formula	space group	case	measured	theory	calculated band gap [eV]
Ag₂InBS₄	No. 82	-	-	evGW0@PBEsol	1.9
BaSrAsI	R3m	-0.8% biaxial strain in the (11-20) plane	-	DD-RSH-CAM	2.5
SnGe4Pb7	P3m1	-	-	HSE06	0.0
MgGeN₂ (magnesium germanium nitride)	No. 166	-	MgGeN2 (Pna21): band gap = 4.28 eV (film, optical transmittance)	SOGGA	0.2
ScSb3Se4Te2	Pm	-	-	vdW-DF3-opt1	0.5
Na₃AuS₂	No. 167	-	-	HSE06	3.5
Ba₂H₂BrCl₃	No. 6	-	-	r2SCAN	5.7
CSi₇	No. 146	-	-	sX-LDA	0.0
Zr₂GaC	No. 12	-	-	r2SCAN	0.0
Au₂InAlS₂Se₂	No. 5	-2% biaxial strain in the (010) plane	-	HSE06	2.6
MgZn₂O₃	No. 139	-0.8% biaxial strain in the (001) plane	MgZn2O3 (alloy, P63mc): band gap = 3.99 eV (film, optical transmission)	mBJ	3.4
Mo₂WAl	No. 225	-	-	HSE06	0.0
SnGeSSe	R3m	+3% biaxial strain in the (0001) plane	-	r2SCAN+rVV10	0.4
NaGaSi	No. 129	-	-	WC	0.0
TiRhIr2Al8	P4/mmm	-	-	HSE06	0.0
Ba₂AuCu	No. 160	+2.4% uniaxial strain along [1-100]	-	HSEsol	0.0